First-principles data

Crystal; Space group; System; Theory; Remark; Result; observed
PbBr2; -; antimony-on-lead substitution in a sheet, Sb doping level: 6.25%; DFT (PBE); -; electron affinity (EA) 4.41 eV; -
GeSi3; #156; neutral silicon vacancy (next to 4 Si), 72-atom supercell; DFT (PBEsol); -; calculated energy gap between occupied and unoccupied states 0.000 eV; -
InGa2As3; #156; -; MACE-MPA-0 (machine-learned potential); -; volume 25.7 Å³ per atom; -
KO3Cl; -; (010) film, about 11 Å thick; DFT (r2SCAN); -; valence band maximum below the vacuum level 7.08 eV; -
stishovite (SiO2); #136; +1% biaxial strain in the (001) plane; DFT (r2SCAN); -; "calculated max. energy gap near EF 6.168 eV; calculated energy gap between occupied and unoccupied states 6.168 eV"; unstrained SiO2 (P42/mnm): optical gap 8.75 eV (single crystal, 290 K, optical absorption threshold)
NaPtInPb(110); #216; 9.7 Å thick film; DFT (PBEsol); -; "avg. NN distance rNN 2.851 Å; distance between the top and bottom atomic planes of the slab 9.502 Å; separation of the closest pair of atoms 2.695 Å"; -
MgAl2S4; #166; -; PBE+D3(BJ); -; volume 20.2 Å³ per atom; MgAl2S4 (Pnma): volume 19.10 Å³/atom (diffraction)
rock-salt YBi(001); -; 9.5 Å thick film; DFT (PBEsol); -; E_vac − EF 3.89 eV; -
InGaS2; #160; neutral gallium antisite on the indium site, vs. pure elements, 28 atoms/cell; PBE+D3(BJ); -; formation energy -0.36 eV; -
AuCu3Sn4(10-10); #164; 7.4 Å thick film; DFT (PBE); -; surface energy 0.70 J/m²; -
NiCu; -; film, in (11-20) orientation,, t_film ≈ 7 Å, surface ∥ parent {110}_cubic, outermost Cu → Ru; DFT (r2SCAN); -; E_vac − EF 4.35 eV; -
GaAl2N3; #156; indium-on-gallium substitution (site 2 of 2), sublattice concentration 1/8; PET-OMAD-S+D3(BJ) (machine-learned potential); -; substitution energy E_sub 1.87 eV; -
BiSbSeTe2; #6; two-dimensional structure, 2 ML; DFT (LDA); doubtful; electron affinity (EA) 5.27 eV; -
Ba3Sr3P4O16; #12; -; SevenNet-0+D3(BJ) (machine-learned potential); -; "modulus of rigidity (Hill average) 35.50 GPa; isotropic Young's modulus in the Voigt–Reuss–Hill (VRH) scheme 92.51 GPa"; -
HfSSe; #156; two-dimensional structure, 2 ML; DFT (LDA); doubtful; valence band maximum below the vacuum level 5.73 eV; -
Mg2ZnSi2GeP6; #8; sulfur-on-phosphorus substitution (next to 1 Ge, 2 Mg and 1 Zn), S doping level: 5.56%; DFT (PBEsol); -; N(E) within ~0.4 eV of EF 0.226 states/eV per atom; -
Na3LiAl4O8; #5; -; DFT (PBEsol); -; volume 12.1 Å³ per atom; -
K3NbO8; #121; neutral potassium vacancy (12-fold site), vs. pure elements, 24 atoms/cell; DFT (PBEsol); -; formation energy 3.95 eV; -
TaW2(001); #69; 20.3 Å thick film; DFT (r2SCAN); -; N(E) within ~0.2 eV of EF 0.518 states/eV per atom; -
Ni2TlS2(100); #139; 7.4 Å thick film; DFT (PBEsol); -; E_vac − EF 4.64 eV; -
GeAsSe; Pnna; -; HSEsol; -; calculated band gap Eg 1.93 eV; -
Cd4ZnSe5; I-4m2; -; SevenNet-0 (machine-learned potential); -; "C44 19.07 GPa; Poisson's ratio (Voigt–Reuss–Hill average) 0.362"; -
HfZr7N8; I4/mmm; Sn substituting for Zr (site 3 of 3), 7.14% Sn; DFT (PBE); -; "unit cell dimension a 4.615 Å; c lattice constant 18.44 Å; average nearest-neighbor distance at the 6-coordinate dopant site 2.357 Å; relative change in volume per atom 1.631 %"; -
CaCuP; #194; sulfur-on-phosphorus substitution, sublattice concentration 1/8; DFT (PBEsol); -; substitution energy E_sub -0.09 eV; -